Gd3CoNi (C2/m): theory against experiment

Net moment: calculated: r2SCAN 4.472 μB/atom; PBE+U 4.437 μB/atom | measured: 4.42 μB/atom (in a field of 70 kOe, at 5 K, by magnetisation measurements, on a polycrystal)
Volume: calculated: r2SCAN 23.28 Å³/atom; PBE+U 23.2 Å³/atom | measured: 23.03 Å³/atom (296 K, diffraction)